We ran PBEsol on rhombohedral In₄AlP₄As in R3m and found that its calculated direct gap E_g,dir is 0.503 eV.
When the (110) surface of β-silicon carbide (film thickness: 15.4 Å, termination: H) is calculated with r2SCAN, the calculated direct gap E_g,dir is 2.068 eV. In the lab, bulk SiC (cubic, F-43m) shows a smallest direct gap of 6.0 eV (300 K).
We ran BLYP+D3(BJ) on Zn2CdO3 in Cmc21 and found that its calculated direct gap E_g,dir is 0.482 eV.
We ran r2SCAN on monoclinic ordered Ge₀.₅Sn₀.₅O₂ in P2₁/c and found that its calculated direct gap E_g,dir is 1.916 eV.
We ran HSE06@PBE on GaPO4 in C2221 and found that its calculated direct gap E_g,dir is 6.711 eV. When GaPO4 (P3121) is measured, the band gap is 7.1 eV.
When the (010) surface of orthorhombic Ta₂O₅ (tantala) in Pmmn (slab thickness = 6.6 Å) is calculated with PBE, the calculated direct gap E_g,dir is 3.015 eV. Experimentally, bulk Ta2O5 (Amm2) has a band gap of 4.0 eV (powder, diffuse reflectance).
We ran HSE06@PBE on the (112̄0) surface of trigonal Mg₂PCl in P3m1 (slab thickness = 7.9 Å) and found that its calculated direct gap E_g,dir is 2.292 eV.
When the (010) surface of MgCd4STe4 in Cm (9.1 Å film) is calculated with LDA, the calculated direct gap E_g,dir is 1.678 eV.
We ran LDA on the (112̄0) surface of trigonal HfZr₂S₆ in P3̄m1 (slab thickness = 7.0 Å) and found that its calculated direct gap E_g,dir is 0.827 eV.
We ran PBE on trigonal Mg₂Cd₂Se₃Te in P3m1 and found that its calculated direct gap E_g,dir is 0.926 eV.
We ran HSE06 on monoclinic BiSbTe₃ in P2/m and found that its calculated direct gap E_g,dir is 0.343 eV.
When the (001) surface of monoclinic Cd₂P₃Cl in C2/c (slab thickness = 11.3 Å) is calculated with PBE, the calculated direct gap E_g,dir is 0.317 eV.